Calculated properties

Q: What does DFT (PBE) give for Sn2CSi [P-4m2] (remark: doubtful)?
A: The density of states within about 0.2 eV of the Fermi level is 0.098 states/eV per atom.

Q: What does HSE06 hybrid DFT give for ZnGeN2 [R3m]?
A: The calculated band gap is 0.51 eV.
When ZnGeN2 (Pna21) is measured, the band gap is 3.4 eV (direct).

Q: What does r2SCAN meta-GGA give for NaFeO2 [C2/m] (-1% uniaxial deformation along [001])?
A: The magnetic moment is 0.00 μB/atom.
In the lab, unstrained NaFeO2 (R-3m) shows a saturation moment per atom of 1.25 μB (in a saturating field, pulsed-field magnetization to 25 T).

Q: What does DFT (PBE) give for HfTaSi [Ima2] (remark: doubtful: it includes the strain energy of another functional's geometry)?
A: The formation energy is -0.63 eV/atom.